GGA-PBEsol predicts that the AuIn2Sb2 (001) surface (P2/c, No. 13) (film 11.4 angstroms in thickness) has a WF of 4.31 eV.

SevenNet-0 (machine-learned potential) predicts that dipotassium hexafluorotitanate (P-3m1, No. 164) has a compression modulus of 27 GPa.

PET-MAD-S 1.6 (machine-learned potential) gives zinc-blende CdSe (F-43m) a compression modulus of 48 GPa. In the lab, CdSe (P63mc) shows a bulk modulus of 55 GPa.

LDA (VWN) predicts that a 2D form of CdI2-type platinum(IV) selenide (2 ML) has a theoretical band gap Eg of 0.18 eV. When PtSe2 (1T trilayer, P-3m1) is measured, the band gap is 0.0 eV (few layers, film, 3 layers, 20 K, scanning tunneling spectroscopy).

GGA-PBEsol predicts that the (11-20) surface of WC-type NbN (P-6m2) (4.4 Å film) has a WF of 3.88 eV. Experimentally, NbN (phase not stated) has a work function of 3.92 eV.

PBE+D3(BJ) gives a 2D form of TiAsCl (P3m1, No. 156) (1-layer-thick film) a mean nearest-neighbour (NN) spacing of 2.509 angstrom, an out-of-plane distance between the outermost atoms of 3.070 angstrom and an a-axis lattice constant of 3.468 angstrom.

HSE06@PBE predicts that the In2GaAl2P5 (010) surface (Cm, No. 8) (film 8.0 angstroms in thickness) has a CBM depth below vacuum of 3.79 eV.

GGA-PBEsol predicts that Mg3CdZn2O6 (P3m1) has a hole effective mass (harmonic mean over directions) of 1.194 m0, a Voigt–Reuss–Hill shear modulus of 79.49 GPa, an E_VRH of 205.2 GPa, a polycrystalline Poisson's ratio ν (Hill average) of 0.290, a polycrystalline longitudinal sound velocity of 6.886 km/s and a polycrystalline transverse sound velocity of 3.742 km/s.

r2SCAN+rVV10 gives the GePb3C3Sn (11-20) surface (P3m1, No. 156) (film 7.9 angstroms in thickness) an ionization potential of 4.91 eV.

vdW-DF-cx predicts that argutite (germanium(IV) oxide) has a theoretical widest band gap in the vicinity of the Fermi level of 1.527 eV and a theoretical electronic gap between occupied and empty levels of 1.527 eV. Experiment gives it a band gap of 4.68 eV (rutile, 10 K, optical absorption).

GGA-PBEsol gives the Li2HCl (10-10) surface (R-3m, No. 166) (film 5.8 angstroms in thickness) a theoretical band gap Eg of 3.80 eV.

GGA-PBEsol gives a Ga dopant on a Cd site in CdCoO2 (R-3m, No. 166) (14.3% Ga doping) an a-axis lattice constant of 3.088 angstrom, a c-axis lattice parameter of 15.80 angstrom, an average bond length at the dopant site (6 nearest neighbors) of 2.022 angstrom and a volume change per atom of -0.479 %.

MACE-MPA-0 (machine-learned potential) predicts that a neutral O-site vacancy (site 2 of 4) in NbTi3O8 (P2/m, No. 10) (24-atom host supercell, chemical potentials taken from the elemental phases) has a ΔEf of 5.06 eV.

PET-MAD-S 1.6 (machine-learned potential) predicts that a (110) slab of sphalerite (zinc monosulfide) (film 13.3 angstroms in thickness) has an E_surf of 0.54 J m-2.

MACE-MPA-0 (machine-learned potential) gives HfMoN2 (P-6m2) (remark: doubtful: it relaxed to a cell whose proportions differ from the given one's by over 8%) a V/N of 10.9 Å3/atom.

PBE+D3(BJ) predicts that HfPtS4 (P2/m, No. 10) has a theoretical min. direct gap of 0.899 eV.

r²SCAN predicts that a neutral Al vacancy in purple plague (AuAl2) (Fm-3m) (24-atom cell) has a DOS within ~0.4 eV of EF of 0.334 states/eV per atom.

GGA-PBEsol gives Cd2As3P (C2) a compression modulus of 46 GPa.

r²SCAN predicts that Hf2CN (P4/mmm, No. 123) has a DOS within ~0.2 eV of EF of 0.208 states/eV per atom and an avg. Fermi velocity vF of 9.525 10⁵ m/s.

PET-OMat-S (machine-learned potential) predicts that the (100) surface of Ta2AsP (Imm2) (5.1 Å film) has an E_surf of 2.33 J m-2.

PET-MAD-S 1.6 (machine-learned potential) gives strontium chromate(VI) (P2_1/c, No. 14) a V/N of 14.3 Å3/atom. Experimentally, it has a volume of 14.26 Å³/atom (diffraction).

r2SCAN+rVV10 gives a (100) film of W3Mo2 (about 13 Å thick ({211} on the underlying cubic axes), with Nb for the outermost W) a DOS within ~0.2 eV of EF of 0.706 states/eV per atom.

PBEsol+D3 gives Bi4Sb4Se6TeS5 (Pm) an electron effective mass m* of 0.32 m0.

GGA-PBE predicts that a neutral Al-site vacancy in lanthanum aluminium oxide (I4/mcm, No. 140) (40-atom host supercell) has a mean radial displacement of the defect's first coordination shell (positive outward) of 0.125 angstrom and a largest displacement magnitude among host-lattice atoms of 0.168 angstrom.

GGA-PBEsol predicts that the aluminum orthotantalate (001) surface (P2/c, No. 13) (film 4.9 angstroms in thickness) has an E_surf of 1.46 J m-2.

GGA-PBEsol gives a neutral P-site vacancy (site 1 of 3) in Ga6P5As (Pmm2, No. 25) (24-atom host supercell, chemical potentials taken from the elemental phases) (remark: doubtful: it includes the strain energy of another functional's geometry) a ΔEf of 3.26 eV.

GGA-PBE gives KSbS2 (C2/c) an a-axis lattice constant of 8.870 angstrom, a lattice parameter b of 9.474 angstrom and a c-axis lattice parameter of 6.977 angstrom. In the lab, it shows a = 8.75, b = 8.98, c = 6.84 Å (on the paper's own axes).

HSE06@PBE gives a 2D form of boron nitride (Fmm2, No. 42) (2 ML) a theoretical band gap Eg of 5.41 eV. Experiment gives BN (hexagonal, P63/mmc) a band gap of 5.9 eV (monolayer, 298 K, approximate value).

PBE+D3(BJ) predicts that Bi2Sb2Se3STe2 (Pm, No. 6) has an electron effective mass m* of 0.15 m0.

PET-OMAD-S (machine-learned potential) gives Pt3Se4Te2 (C2/m) (remark: doubtful: it relaxed to a cell whose proportions differ from the given one's by over 8%) a compression modulus of 62 GPa.

r²SCAN gives the Ti2N2O (010) surface (Cc, No. 9) (film 5.1 angstroms in thickness) an ionization potential of 6.09 eV.

LDA predicts that a 2D form of SnBiSbTe4 (R3m, No. 160) (2 ML) (remark: doubtful) has an ionization potential of 4.96 eV.